First-principles data

Within PBE, GeSi₄ in #160 (-1.5% uniaxial strain along [11-20]) is found to have an electron effective mass of 0.26 m0.
chalcopyrite cadmium tin phosphide (on the lattice of CdSnAs2) was studied in PET-OMat-S (machine-learned potential), where its K_0 equals 27 GPa.
Within optB88-vdW, WTe₂ (tungsten telluride) in #160 is found to have a lowest optical phonon frequency at Γ (imaginary shown as negative) of 116.9 cm^-1.
Within PBEsol, BaGe (barium monogermanide) in #63 (+1% uniaxial strain along [001]) is found to have a Fermi-level density of states of 0.345 states/eV per atom, a strain energy per atom of 0.373 meV atom⁻¹ and an applied uniaxial stress (σ > 0 for tension) of 0.538 GPa.
Within GW (G0W0@PBEsol), alpha-lithium nitride (-1% biaxial strain in the (0001) plane) is found to have a computed lowest direct bandgap of 2.109 eV.
Within SevenNet-0 (machine-learned potential), Sr₂RuTaO₆ in #123 is found to have a volume per atom of 13 Å³ per atom.
CaPbHf2O6 in P4/mmm was studied in PBEsol, where its volume per atom equals 14 Å³ per atom.
Within PBEsol, CaHgBi in #216 is found to have a volume per atom of 30 Å³ per atom.
NbZrTa2Si8 in Amm2 was studied in r2SCAN, where its mass density equals 6.956 g/cm3, its average distance from each atom to its closest neighbor equals 2.520 angstrom, its length of lattice vector a equals 7.175 angstrom, its lattice parameter b equals 3.578 angstrom, its cell parameter along the c axis equals 14.33 angstrom and its mean Ta-site bond distance (CN = 10) equals 2.712 angstrom.
GaAlSb2 in R3m (+2% biaxial strain in the (0001) plane) was studied in PBEsol, where its length of lattice vector a equals 4.430 angstrom, its cell parameter along the c axis equals 21.05 angstrom, its mass density equals 4.737 g/cm3, its average distance from each atom to its closest neighbor equals 2.665 angstrom, its shortest Ga–neighbor distance in the first coordination shell equals 2.657 angstrom and its largest Ga–ligand distance in the first coordination shell equals 2.692 angstrom.
Within MACE-MPA-0 (machine-learned potential), CuZn₆O₇ in #44 is found to have a K_0 of 125 GPa.
Within PBEsol, Zr₃SiO₈ in #215 (+2.4% uniaxial strain along [110]) is found to have an electron effective mass of 2.60 m0.
As measured, unstrained SrMn2As2 (trigonal CaAl2Si2-type, P-3m1) has an ordered moment of 3.6 μB (for Mn, neutron diffraction). SrMn2As2 in P-3m1 (+2% biaxial strain in the (0001) plane, other dimensions held) was studied in LDA (remark: not the ground state), where its N(E) within ~0.2 eV of E_F equals 0.847 states/eV per atom, its spin polarization near the Fermi level equals -10.25 % and its largest on-site spin moment equals 2.309 Bohr magnetons.
CoPtPdAg in #47 was studied in PBEsol, where its N(E) within ~0.2 eV of E_F equals 1.403 states/eV per atom, its mean Fermi velocity ⟨v_F⟩ equals 2.506 10⁵ m/s, its spin polarization near the Fermi level equals -73.04 % and its largest on-site spin moment equals 2.062 Bohr magnetons.
ScBi₂FeO₆ in #146 (-1% biaxial strain in the (0001) plane) was studied in PBE+U, where its net spin moment equals 0.5 μB per atom.
MgZnAsCl in #156 (at 1.5 GPa) was studied in LAK, where its volume per atom equals 24 Å³ per atom.
A 2D slab of HfSTe was studied in PBE, where its length of lattice vector a equals 3.716 angstrom, its average distance from each atom to its closest neighbor equals 2.680 angstrom, its height difference Δz between the highest and lowest atoms equals 3.381 angstrom, its shortest Hf–neighbor distance in the first coordination shell equals 2.555 angstrom and its largest Hf–ligand distance in the first coordination shell equals 2.555 angstrom.
As measured, unstrained MgZnGa4O8 (alloy, Fd-3m) has a band gap of 4.75 eV (optical absorption). Within PBE, MgZnGa₄O₈ in #216 (on the lattice of MgZnAl4O8) is found to have a computed lowest direct bandgap of 3.492 eV.
Ge₅C₃ in #8 (-1.5% biaxial strain in the (001) plane) was studied in GFN1-xTB (tight binding), where its volume per atom equals 15 Å³ per atom.
Co₂NiCu in #44 was studied in vdW-DF-cx, where its net spin moment equals 0.9 μB per atom.
SiSn in #221 was studied in PBE, where its formation enthalpy equals 0.5 eV atom⁻¹.
Within PBEsol, Mo2RhPt in Pmm2 (+1.6% biaxial strain in the (100) plane) (remark: doubtful) is found to have a mean Fermi velocity ⟨v_F⟩ of 4.080 10⁵ m/s.
As measured, BN (F-43m) has a band gap of 6.4 eV (zincblende, 300 K). c-boron nitride was studied in PBE0, where its computed energy gap equals 6.7 eV.
In experiments on GeTe (Fm-3m), the volume is 27.27 Å³/atom (diffraction). Within LDA, γ-GeTe in Pnma (remark: doubtful: this method may have relaxed the cell to another structure than the given one) is found to have a volume per atom of 25 Å³ per atom.
Pb₃Sn₂Se₂Te₃ in #107 (+1.5% uniaxial strain along [110]) was studied in r2SCAN (remark: doubtful: the k-points may have missed a band edge, or a crossing of bands), where its computed energy gap equals 0.4 eV.
A7 antimony (+0.75% biaxial strain in the (11-20) plane) was studied in r2SCAN+D4 (remark: doubtful: the k-mesh, or the interpolation on it, may be too coarse), where its N(E) within ~0.2 eV of E_F equals 0.066 states/eV per atom.
cubic rubidium lead tribromide was studied in PBEsol, where its K_0 equals 22 GPa.
When MgTe (phase not stated) is measured, the band gap is 3.49 eV. Within HSE06@PBE, NiAs-type magnesium telluride in #194 is found to have a computed energy gap of 1.5 eV.
As measured, PtFe (P4/mmm) has a saturation moment per atom of 1.7 μB (magnetization). Within PBE, PtFe in #166 is found to have a net spin moment of 1.6 μB per atom.
Within r2SCAN+D3(BJ), Zr₂Sn₂S₇Se in #156 (at 0.5 GPa) is found to have an electron effective mass of 0.63 m0.
Within MS2, WMo3S4Te4 in Pm (+3% biaxial strain in the (001) plane) is found to have a computed energy gap of 0.4 eV.
Within RPBE, Ba₂Ag₂CSe in #187 (at 1.5 GPa) (remark: doubtful) is found to have a N(E) within ~0.2 eV of E_F of 0.079 states/eV per atom.